Simulation summary

Ca5PN5 (space group Pbcm)
functional: DFT-r2SCAN
ΔE$_f$: -1.19 eV atom⁻¹

palmierite-type strontium orthovanadate
functional: r2SCANh
computed energy gap: 5.07 eV
experiment: optical gap = 3.75 eV (powder, diffuse reflectance edge)

Rb2SrSnTe4 (space group I-42m)
functional: DFT-r2SCAN
crystal density: 4.63 g/cm3
energy above the lowest-energy combination of other phases: 27 meV per atom
cohesive energy (E$_{coh}$): 3.07 eV atom⁻¹

(10$\bar{1}$4)-oriented PrGeO surface (space group R$\bar{3}$m)
functional: r2SCAN+rVV10
workfunction: 3.51 eV

terbium manganese germanide (TbMn$_2$Ge$_2$) (space group I4/mmm)
functional: DFT-r2SCAN
remark: 4f moments left out
magnetic moment: 0.00 μ_B/atom

ZrO2 (space group P42/nmc), (201) surface
functional: r2SCAN+rVV10
surface formation energy: 1.57 J/m2
experiment: ZrO2 (tetragonal, P42/nmc): mean surface energy = 0.9 J/m² (nanostructure, surface enthalpy, nanocrystalline samples, area from XRD crystallite size, oxide melt solution calorimetry)

bismuth scandium oxide (BiSc$_2$O$_2$) (space group I4/mmm), (1 0 3) surface plane
functional: DFT-r2SCAN
surface formation energy: 0.81 J/m2

calcium tellurate (CaTeO$_4$) (space group Pbcn)
functional: DFT-r2SCAN
a-axis lattice thermal conductivity at 300 K (r2SCAN, phonon BTE): 4.97 W m-1 K-1
κ$_L$ along b at 300 K (r2SCAN, phonon BTE): 4.24 W m-1 K-1
r2SCAN BTE lattice thermal conductivity along c at 300 K: 7.74 W m-1 K-1
Λ$_{50}$ at 300 K (phonon BTE, r2SCAN): 53.3 nm
κ$_L$ (avg., isotopically pure, 300 K, r2SCAN-BTE): 5.73 W m-1 K-1
proportion of heat-carrying phonon scattering due to four-phonon interactions in an r2SCAN BTE calculation at 300 K: 3.4 %

CrB-type scandium monosilicide (space group Cmcm)
functional: phonons alone in r2SCAN, at 300 K
r2SCAN electron mean free path at 300 K, including any spin-orbit correction: 9.3 nm
intrinsic (phonon-limited) resistivity ρ at 300 K: 17.71 uOhm cm
experiment: resistivity = 30 μΩ cm (293 K)

ZnBaAsF (space group P4/nmm)
functional: DFT-r2SCAN
max. principal κ$_L$ (300 K, BTE, r2SCAN): 4.61 W m-1 K-1

CaFe2O4-type strontium yttrium oxide
functional: DD-RSH-CAM with spin-orbit coupling
computed energy gap: 6.73 eV
experiment: band gap = 6.1 eV (vacuum-ultraviolet reflectance)

gadolinium gold telluride (GdAuTe$_2$) (space group P$\bar{4}$2$_1$m)
functional: DFT-r2SCAN
remark: the magnetic order is undecided
magnetic moment: 0.00 μ_B/atom

LaCuGa2 (space group Cmmm)
functional: DFT-r2SCAN
atomic volume: 20.4 Å³/atom

sulvanite copper niobium selenide
functional: DFT-r2SCAN
atomic volume: 22.7 Å³/atom

low-temperature orthorhombic lanthanum cuprate
functional: r2SCAN+U
ΔE$_f$: -2.92 eV atom⁻¹

manganese vanadium oxide (MnV$_4$O$_{12}$) (space group C2)
functional: r2SCAN+U
crystal density: 3.25 g/cm3
energy above the lowest-energy combination of other phases: 66 meV per atom

cesium zinc tin phosphide (Cs$_2$Zn$_3$SnP$_4$) (space group C222), temperature: 300
functional: r2SCAN+rVV10
r2SCAN BTE lattice thermal conductivity along c at 300 K: 2.25 W m-1 K-1

SnZnAsP (space group Cc)
functional: r2SCAN+rVV10
shear modulus G: 39 GPa
Young's modulus: 100 GPa

Cu2Ga2SeS3 (space group C2), temperature: 900, bands: hse06, carriers: holes, doping: 19
functional: phonons at Γ and the response to a field (r2SCAN)
static dielectric constant used in AMSET: 10.2
effective polar phonon frequency in energy units: 38 meV

Sc4Mg3Cu (space group P4/mmm)
functional: vdW-DF-cx
ΔE$_f$: -0.08 eV atom⁻¹

CuCr2O4 (space group I41/amd)
functional: r2SCAN+U
Λ$_{50}$ (r2SCAN+U phonon BTE, 300 K): 22.7 nm
Γ$_{4ph}$/Γ$_{total}$ of heat-carrying phonons at 300 K (r2SCAN+U, BTE): 9.5 %
r2SCAN+U lattice thermal conductivity at 300 K for a grain size of 50 nm, normalized to the bulk value: 58.1 %

tetragonal zinc fluoride
functional: DFT-r2SCAN
atomic volume: 11.5 Å³/atom
experiment: volume = 11.56 Å³/atom (diffraction)

calcium magnesium sulfide (CaMgS$_2$) (space group R$\bar{3}$m)
functional: r2SCAN+rVV10
atomic volume: 20.1 Å³/atom

Ca-Ta-Al compound CaTa$_2$Al$_4$ (space group I4/mmm), spin-orbit: if heavy
functional: Eliashberg theory (on r2SCAN's linear response, with PBEsol's spin-orbit correction)
superconducting T$_c$ within the isotropic approximation to Eliashberg theory: 0.1 K
anisotropic Migdal–Eliashberg critical temperature T$_c$ (r²SCAN, SOC-corrected where applicable): 0.2 K
EPC constant λ: 0.36
r2SCAN logarithmically averaged phonon energy ħω_log, with the spin-orbit coupling correction if any: 20.0 meV
γ (r2SCAN, with SOC correction if any): 11.76 mJ/(mol K²)
London magnetic penetration depth of the defect-free crystal (r2SCAN plus any SOC correction): 58 nm

AgInSiS4 (space group I-4)
functional: r2SCAN+rVV10
remark: without LO-TO splitting
highest phonon wavenumber at q = 0 (without LO–TO splitting): 528 cm-1

Cd4Te3S (space group Pmn21), gap: G0W0, wavelength: 248, period: 100, width: 30, height: 150
functional: r2SCAN+rVV10 with the gap of G₀W₀@r2SCAN, with independent particles
film RI at 248 nm: 2.77
optical constant k of the film at 248 nm: 1.90

Ca-Tl-Pb compound CaTlPb$_2$ (space group P4$_2$/mmc)
functional: r2SCAN, with independent particles
optical constant k of the film at 365 nm: 2.59
film RI at 365 nm: 0.86

manganese zirconium oxide (MnZrO$_3$) (space group R$\bar{3}$)
functional: r2SCAN with independent particles and HSE06's gap
constringence: 31.6
polarization anisotropy of the absorption onset: 0.02 eV
independent-particle electronic dielectric constant: 4.20
photovoltaic efficiency limit for an absorber thickness of 30 nm: 0.0 %
α(589 nm): 0.00 per μm

magnesium zinc sulfide (MgZnS$_2$) (space group Pna2$_1$), temperature: 300
functional: r2SCAN+rVV10
max. principal κ$_L$ (300 K, BTE, r2SCAN): 13.68 W m-1 K-1
κ$_L$ (avg., isotopically pure, 300 K, r2SCAN-BTE): 12.98 W m-1 K-1
proportion of heat-carrying phonon scattering due to four-phonon interactions in an r2SCAN BTE calculation at 300 K: 9.0 %
Λ$_{50}$ at 300 K (phonon BTE, r2SCAN): 176.3 nm
a-axis lattice thermal conductivity at 300 K (r2SCAN, phonon BTE): 11.71 W m-1 K-1
κ$_L$ along b at 300 K (r2SCAN, phonon BTE): 12.32 W m-1 K-1

indium gallium oxide (In$_2$Ga$_4$O$_9$) (space group P$\bar{3}$c1)
functional: Boltzmann equation in r2SCAN
off-diagonal share of the lattice thermal conductivity at 300 K from r2SCAN Boltzmann transport: 9.97 %
mean relative phonon linewidth at 300 K (BTE, r2SCAN): 2.33 %

Ca-Ga-Sn compound CaGaSn (space group P6$_3$/mmc), (10$\bar{1}$4) surface plane
functional: DFT-r2SCAN
surface formation energy: 0.66 J/m2

Ga$_2$Na$_2$GeS$_6$ (space group Fdd2)
functional: strained cells' levels (r2SCAN, without spin-orbit coupling)
deformation potential E$_{def}$ of the valence band: 0.6 eV